DFT results

BaSm2Ti4O12 (space group Pm) by r2SCAN+D4 → lattice constant a 12.160 Å, lattice constant b 7.604 Å, lattice constant c 22.411 Å, cell angle β 90.38 degrees
Ta₄AlC₃ MAX phase by HSE06+D3 (remark: the same as without the splitting, since it is a metal in HSE06+D3) → highest phonon at Γ with LO-TO splitting 727 cm⁻¹
LiGdF4 (space group I41/a) by r2SCAN meta-GGA (remark: in its own antiferromagnetic order) → net magnetic moment 0.0 μB/atom
chalcopyrite CuGaSe2 (space group I-42d) by r2SCAN+rVV10 → formation energy -0.6 eV/atom; vs measured: formation enthalpy -316.6 kJ/mol
NiNb₂O₆ (space group Pbcn, No. 60) by r2SCAN+rVV10 → net magnetic moment 0.2 μB/atom
rock salt BaO (space group Fm-3m, No. 225) by PBE+D3 → lattice constant a 5.529 Å; vs measured: a = 5.539 Å (NaCl type, 298 K)
C14 ScMn2 (space group P63/mmc) by PET-OMATPES (a learned potential that was trained on r2SCAN), at its own relaxed structure and not DFT's → volume 17 Å³/atom
CoP₂ (space group P2₁/c, No. 14) by r2SCAN+D3 → volume 13 Å³/atom
D022 VNi₃ (space group I4/mmm, No. 139) by r2SCAN+D3 → net magnetic moment 0.0 μB/atom
CsTi₃Bi₅ (space group P6/mmm, No. 191) by LAK → lattice constant a 5.924 Å, lattice constant c 9.882 Å
Fe3Al2Si4 (space group Cmcm) by BLYP → formation energy -0.2 eV/atom
β-NbPt₃ by r2SCAN+D3 → lattice constant a 4.874 Å, lattice constant b 5.543 Å, lattice constant c 9.300 Å, cell angle β 100.64 degrees; vs measured: b = 5.537 Å (on the paper's own axes)
Bi₂Hg₃S₂Cl₈ (space group C2/m, No. 12), on the r2SCAN+rVV10 structure by LC-ωPBE → calculated least direct gap 9.03 eV; vs measured: optical gap 3.26 eV (at an unstated temperature, by optical measurement)
orthorhombic perovskite NdGaO₃ by PBE0 → lattice constant a 5.531 Å, lattice constant b 7.711 Å, lattice constant c 5.417 Å; vs measured: a = 5.498 Å (295 K, X-ray Bond method, on the paper's own axes)
rutile ZnF₂ (space group P4₂/mnm, No. 136) by r2SCAN+D4 → elastic constant C33 208 GPa, elastic constant C44 38.3 GPa, elastic constant C66 87.8 GPa; vs measured: C33 192.2 GPa, C44 39.5 GPa, C66 80.7 GPa
cubic perovskite BaIrO₃ by B3LYP → volume 13 Å³/atom; vs measured: volume 13.79 Å³/atom (diffraction)
CeB₆ (space group Pm-3m, No. 221) by DFT (PBE) → isotropic shear modulus 119 GPa, isotropic Young's modulus 289 GPa, isotropic Poisson's ratio 0.215, elastic constant C11 480 GPa, elastic constant C12 13.4 GPa, elastic constant C13 13.4 GPa; vs measured: C11 473 GPa (single crystal, 200 K, ultrasonic), C12 16 GPa (CsCl-type)
UB₄ (space group P4/mbm, No. 127) by optB88-vdW → formation energy -0.5 eV/atom; vs measured: formation enthalpy -245.7 kJ/mol (298 K)
ceria (CeO₂), on the r2SCAN structure by DD-r2SCANH with spin-orbit coupling → calculated band gap 3.4 eV; vs measured: band gap 3.2 eV (approximate value)
Er₃Al₅O₁₂ garnet by r2SCAN0 → formation energy -3.7 eV/atom
fangite (Tl₃AsS₄) by r2SCAN meta-GGA → lattice constant a 9.052 Å, lattice constant b 10.965 Å, lattice constant c 9.199 Å; vs measured: a = 8.894, b = 10.855, c = 9.079 Å (diffraction, on the paper's own axes)
spinel Co₃S₄ by PBE+U → lattice constant a 9.599 Å; vs measured: a = 9.457 Å (linnaeite, spinel)
ReSi (space group P2₁3, No. 198) by r2SCAN+rVV10 → volume 13 Å³/atom; vs measured: volume 13.61 Å³/atom (diffraction)
L12 ZrRh₃ by optB86b-vdW → bulk modulus 228 GPa
SiI₄ (space group Pa-3, No. 205) by optB86b-vdW → formation energy -0.3 eV/atom; vs measured: formation enthalpy -199.3 kJ/mol, or -0.4131 eV/atom (298 K)
bcc Fe (space group Im-3m, No. 229) by revPBE+D3 → longitudinal speed of sound 6.42 km/s, transverse speed of sound 3.47 km/s, Debye temperature 515 K; vs measured: longitudinal speed of sound 5900 m/s (typical value), transverse speed of sound 3230 m/s (from measured elastic properties), Debye temperature 470 K (compiled low-temperature limit)
gamma-CuI (space group F-43m) by vdW-DF2 → TO phonon at Γ 93.1 cm⁻¹; vs measured: zone-centre TO phonon 133 cm⁻¹ (zincblende, 40 K)
LiGaO2 (space group Pna21) by MS2 → isotropic shear modulus 48.1 GPa, isotropic Young's modulus 124 GPa, isotropic Poisson's ratio 0.287, elastic constant C11 179 GPa, elastic constant C12 74.4 GPa, elastic constant C13 59.4 GPa
full-Heusler Cu₂MnIn by vdW-DF-cx → lattice constant a 6.115 Å; vs measured: a = 6.187 Å (diffraction)
wolframite-type MgWO₄ by PET-OMAD, Reuss's bound at 300 K, on a structure that the potential relaxed and DFT didn't → bulk modulus 133 GPa; vs measured: bulk modulus 160 GPa (wolframite, powder, high-pressure x-ray diffraction)
rock salt EuS by optB88-vdW → spin moment of Eu 6.71 μB
Rh₂Si (space group Pnma, No. 62) by AM05 → formation energy -0.8 eV/atom